When hcp Y (P63/mmc) (at 1 GPa) is calculated with DFT-PBEsol (remark: without LO-TO splitting), the highest-frequency Γ mode without LO–TO splitting is 156 1/cm.

When B2 CoAl (Pm-3m) (+1.6% biaxial strain in the (001) plane, other dimensions held) is calculated with DFT (r2SCAN), the computed band gap is 0.00 eV. In experiments on unstrained CoAl (Pm-3m), the band gap is 0 eV (metallic, no gap).

We ran DFT (r2SCAN) on rock-salt zirconium nitride (Fm-3m) and found that its resistivity ρ at 300 K is 14.7 micro-ohm cm. In the lab, it shows a resistivity of 21.1 μΩ cm (298 K).

We ran DFT-PBEsol on scandium lead carbide (Sc3PbC) (Pm-3m) and found that its electronic density of states near the Fermi level (within about 0.2 eV) is 0.504 states/eV per atom, its isotropic shear modulus μ (Hill approximation) is 82.89 GPa, its modulus of elasticity (Hill average) is 196.9 GPa, its C11 is 229.9 GPa, its C12 is 42.62 GPa and its C44 is 76.41 GPa.

We ran DFT (LDA) on fcc rhenium and found that its electronic density of states near the Fermi level (within about 0.2 eV) is 0.838 states/eV per atom, its average vF is 7.636 10⁵ m/s, its isotropic shear modulus μ (Hill approximation) is 206.5 GPa, its modulus of elasticity (Hill average) is 530.2 GPa, its C11 is 619.4 GPa and its C12 is 303.5 GPa. In experiments on Re (P63/mmc), the shear modulus is 181 GPa (polycrystal, 298 K). In experiments on Re (hcp, P63/mmc), the Young's modulus is 469 GPa (293 K).

When tetragonal platinum(II) sulfide (-1.5% [001] uniaxial strain) is calculated with PET-OMat-S (machine-learned potential), the V/N is 19.0 Å³/atom. Measurements on unstrained PtS (P42/mmc) find a volume of 18.36 Å³/atom (diffraction).

We ran DFT-PBE on ZrTaGe2 (P4/mmm) and found that its electronic density of states near the Fermi level (within about 0.2 eV) is 0.529 states/eV per atom and its average vF is 4.564 10⁵ m/s.

When AlIn2NP2 (Imm2) is calculated with SevenNet-l3i5 (machine-learned potential) (remark: without LO-TO splitting), the highest-frequency Γ mode without LO–TO splitting is 442 1/cm.

When 6H-silicon carbide (P63mc) (+2.4% equibiaxial strain in (11-20)) is calculated with DFT-PBEsol, the cell length a is 3.131 angstrom, the unit-cell edge length c is 15.48 angstrom, the ρ is 3.089 g cm⁻³, the mean nearest-neighbour distance is 1.901 angstrom, the shortest Si–neighbor distance in the first coordination shell is 1.901 angstrom and the maximum first-shell bond length around silicon is 1.934 angstrom. In experiments on unstrained SiC (6H, P63mc), the density is 3210 kg/m³ (300 K). In experiments on unstrained SiC (α, P63mc), a = 3.08, c = 15.1 Å (298 K).

We ran DFT-PBEsol on α-MoB2 (P6/mmm) (at 4 GPa) and found that its (ρλ)_ab is 5.500 10⁻¹⁶ Ω m² and its ρλ along the c-axis is 4.476 10⁻¹⁶ Ω m².

When HgH2 (P42/mnm) is calculated with DFT-PBEsol (remark: without LO-TO splitting), the highest-frequency Γ mode without LO–TO splitting is 1872 1/cm.

When ordered SrTe0.75S0.25 (Pm-3m) is calculated with DFT-PBEsol, the formation energy from the elements is -1.78 eV/atom.

We ran DFT-PBEsol on wurtzite zinc sulfide and found that its V/N is 19.2 Å³/atom. When ZnS (P63mc) is measured, the volume is 19.81 Å³/atom (diffraction).

When AlInPSb (P3m1) is calculated with DFT-PBE, the formation energy from the elements is -0.15 eV/atom.

We ran DFT (LDA) on Zr2N2S (P-3m1) (-1% equibiaxial strain in (0001)) and found that its effective mass of electrons is 0.41 m₀.

When cubic boron arsenide is calculated with MS2, the directionally averaged hole effective mass (harmonic mean) is 0.259 m₀.

When the Hf-Pd-Pb compound HfPdPb (F-43m) is calculated with DFT-PBEsol, the formation energy from the elements is -0.48 eV/atom.

We ran DFT-PBEsol on YAu (Pm-3m) (on the lattice of LuAu) and found that its mean nearest-neighbour distance is 3.012 angstrom and its Y-site bond length averaged over the 8 nearest neighbours is 3.012 angstrom.

When hexagonal close-packed magnesium (+3% equibiaxial strain in (10-10)) is calculated with DFT-PBE (remark: without LO-TO splitting), the highest-frequency Γ mode without LO–TO splitting is 245 1/cm. In experiments on unstrained Mg (hcp, P63/mmc), the highest zone-centre phonon is 7.23 THz (290 K, Γ3+ mode, from force-constant fit to measured phonon data).

When cubic rubidium zinc fluoride is calculated with DFT-PBEsol, the effective mass of electrons is 0.42 m₀.

We ran optB88-vdW on omega-phase titanium and found that its V/N is 16.8 Å³/atom. As measured, Ti (P63/mmc) has a volume of 17.66 Å³/atom (diffraction).

We ran HSE06@PBE on rock-salt sodium fluoride (+2% strain along the [111] axis, no transverse cell relaxation) and found that its computed band gap is 8.31 eV. Experiment gives unstrained NaF (NaCl structure, Fm-3m) a band gap of 12.0 eV (approximate value).

We ran PET-OMAD-S (machine-learned potential) on the W-Ru-Al compound WRu2Al (Fm-3m) and found that its bulk modulus K is 259 GPa.

We ran DFT-PBEsol on rock-salt strontium selenide (Fm-3m) and found that its ρ is 4.652 g cm⁻³, its mean nearest-neighbour distance is 3.098 angstrom, its cell length a is 6.196 angstrom and its Se-site bond length averaged over the 6 nearest neighbours is 3.098 angstrom. Measurements on it find a density of 4.54 g/cm³ and a = 6.23 Å (cF8).